First-principles data

crystal, symmetry, case, functional, remark, result, experimental value
BaRhPd2Ga4(11-20), No. 166, 4.2 Å thick layer, vdW-DF-cx, -, work function 3.5 eV, -
Ti3Nb3Ge2Si, No. 157, "neutral Nb on the Ti site (NbTi), supercell size: 27 atoms", r2SCAN, -, density of states within about 0.4 eV of the Fermi level 0.783 states/eV per atom, -
V4Cr3Ir, P4/mmm, -, HSEsol, -, density of states within about 0.4 eV of the Fermi level 0.433 states/eV per atom, -
CaF2, Fm-3m, "(311) surface, 9.8 Å film", HSE06, -, ionization energy 8.9 eV, "CaF2 (Fm-3m): ionisation energy 11.96 eV (printed as work function, counted from valence band top)"
CoSn4(100), No. 125, 6.2 Å thick layer, r2SCAN+rVV10, -, net moment 0.2 μB/atom, -
NbNiSi, Pnma, "(001) surface, 10.5 Å film", BEEF-vdW, -, work function 4.3 eV, -
L12 VPt3(311), -, 7.0 Å thick layer, HSE06, doubtful, work function 5.0 eV, -
IrZnGa, No. 189, "neutral Zn vacancy (VZn), pure-element reservoirs, 27-atom supercell", optPBE-vdW, doubtful: it includes the strain energy of another functional's geometry, defect formation energy 1.1 eV, -
Li10ZnAgCu2, C2, -, r2SCAN+D3(BJ), -, energy of formation 0.0 eV/atom, -
CeSn, P63/mmc, "(10-10) surface, 3.8 Å film", PBEsol, -, density of states within about 0.2 eV of the Fermi level 2.954 states/eV per atom, -
L1₂-ordered Pt3Ag, -, "Sc dopant on an Ag site (ScAg), 1/8 substitution", OFR2, -, density of states within about 0.4 eV of the Fermi level 0.831 states/eV per atom, -
Hf2TiN2, C2/m, "C substituting for N (next to 5 Hf and 1 Ti), 1 in 12", PBEsol, -, density of states within about 0.4 eV of the Fermi level 0.453 states/eV per atom, -
Hf4InC2As, P-6m2, "(11-20) surface, 5.0 Å film", r2SCAN+SOC, doubtful: it includes the strain energy of another functional's geometry, surface energy 2.2 J/m2, -
Sr2LaRh4Sb3, No. 115, "neutral Sr vacancy (VSr), pure-element reservoirs, 30-atom supercell", MACE-MPA-0 (machine-learned potential), -, defect formation energy 2.7 eV, -
Ti2Pt6Cu3Ag, No. 8, -, r2SCAN+SOC, -, volume 14 Å³/atom, -
HfTe5, No. 8, "freestanding sheet, number of layers: 1", N12-SX, -, computed band gap 0.8 eV, "bulk HfTe5 (Cmcm): band gap 0.02 eV (single crystal, Arrhenius fit of resistance)"